First-principles data

PET-OMat-S (machine-learned potential) predicts that Ag4AuIn3 in P2/m has a ΔE_f of -0.05 eV atom⁻¹.
DFT-PBEsol predicts that Pb2GeF8 in C2/m has a theoretical smallest valence-to-conduction band gap at the same k-point of 4.441 eV.
mBEEF predicts that Al5N3PAs in R3m has a theoretical band gap E_g of 0.00 eV.
DFT-PBEsol predicts that ordered Hf₀.₅Ti₀.₅Br₃ in Fm3̄m (remark: not the ground state) has a magnetic moment of 0.25 μB/atom.
DFT-PBEsol predicts that Ti₂Ta₃Si₄ in P2₁/c has a cell volume per atom of 15.4 Å³ per atom.
HSE06+D3(BJ) gives tetraphosphorus nonasulfide in P2₁/c a cell volume per atom of 23.7 Å³ per atom. Experiment gives it a volume of 25.03 Å³/atom (diffraction).
hybrid DFT (HSE06) gives AuAg₄ in Immm a N(E) within ~0.2 eV of E_F of 0.212 states/eV per atom.
rev-vdW-DF2 predicts that HfZrS₃Se in Pm has a minimum optical phonon frequency ω_min at the Γ point (imaginary modes negative) of 64.43 1/cm.
SevenNet-l3i5 (machine-learned potential) predicts that CuNb in Pm3̄m (on the lattice of CuHf) has a second-order elastic constant C11 of 78.75 GPa, a second-order elastic constant C12 of 99.51 GPa and a second-order elastic constant C44 of 57.83 GPa.
hybrid DFT (HSE06) gives LaSeO in Cmce a theoretical band gap E_g of 1.42 eV.
DFT (r2SCAN) gives TaNbO₅ in Pm (+0.8% biaxial strain in the (001) plane) a lattice constant a of 3.874 Å, a unit cell dimension b of 3.887 Å, a c of 6.776 Å, a crystallographic density D_x of 6.003 g cm⁻³, a mean distance to the closest neighbouring atom of 1.935 Å and a shortest Ta–X distance (X in the first shell) of 1.932 Å.
MACE-MPA-0+D3(BJ) (machine-learned potential) predicts that BiSF in P3m1 has a cell volume per atom of 21.1 Å³ per atom.